First-principles data

r2SCAN+D3(BJ) gives a two-dimensional crystal of BSe (space group R3̄m, No. 166) (layer count 4) a computed lowest direct bandgap of 3.089 eV. r²SCAN predicts that a (112̄0)-oriented CsKZn₂As₂ surface (space group P3̄m1, No. 164) (film 10.5 angstroms in thickness) has a computed lowest direct bandgap of 1.290 eV. HSE06 predicts that BeZnSn₂As₄ (space group I4̄2m, No. 121) has a computed lowest direct bandgap of 0.953 eV. HSE06 gives anticotunnite Li₂O a computed lowest direct bandgap of 7.512 eV. HSE06 gives a (001)-oriented NaIn₂I₃ surface (space group Immm, No. 71) (film 14.3 angstroms in thickness) a computed lowest direct bandgap of 2.619 eV. HISS predicts that the (010) surface of FeAsSe (space group P21/c) (5.8 Å film) has a computed lowest direct bandgap of 1.510 eV. In the lab, bulk FeAsSe (arsenopyrite type, P21/c) shows a band gap of 0.6 eV (ceramic, thermal gap, from resistivity at 600-900 K, resistivity vs temperature). HSEsol predicts that a sheet of Na2ZrCl6 (space group R-3) (2 layers) has a computed lowest direct bandgap of 5.122 eV and a directionally averaged hole effective mass (harmonic mean) of 4.590 m₀. PBEsol predicts that a (110)-oriented Zn₂SnO₄ surface (space group Cmmm, No. 65) (film 14.4 angstroms in thickness) has a computed lowest direct bandgap of 1.246 eV. HISS gives a (112̄0)-oriented MgHg₂Zn₂Te₅ surface (space group R3m, No. 160) (film 8.9 angstroms in thickness) a computed lowest direct bandgap of 2.302 eV. HSE06 gives a two-dimensional crystal of Ag₂WSe₄ (space group I4̄2m, No. 121) (layer count 2) a computed lowest direct bandgap of 2.063 eV and a directionally averaged hole effective mass (harmonic mean) of 0.522 m₀. LDA gives a (100)-oriented InAl₄N₅ surface (space group I4̄, No. 82) (film 7.1 angstroms in thickness) a computed lowest direct bandgap of 0.709 eV. Measurements on Al0.8In0.2N (alloy, P63mc) find a band gap of 4.24 eV (film, along c, 300 K, spectroscopic ellipsometry). HSE06 gives a (112̄0)-oriented In₃GaPSb₃ surface (space group R3m, No. 160) (film 4.4 angstroms in thickness) a computed lowest direct bandgap of 2.031 eV. BEEF-vdW gives a (110)-oriented Ta₂SnO₆ surface (space group C2/m, No. 12) (film 10.6 angstroms in thickness) a computed lowest direct bandgap of 2.927 eV. HSE06@PBE gives Zn₂STe (space group R3m, No. 160) a computed lowest direct bandgap of 1.111 eV. PBEsol gives the (11-20) surface of Y2CS (space group P63/mmc) (3.7 Å film) a computed lowest direct bandgap of 0.949 eV. HSE06 predicts that SnSe (space group I4/m, No. 87) has a computed lowest direct bandgap of 1.797 eV. Experiment gives SnSe (orthorhombic layered Pmcn, Pnma) a smallest direct gap of 1.05 eV (300 K, polarised white-light reflection/transmission).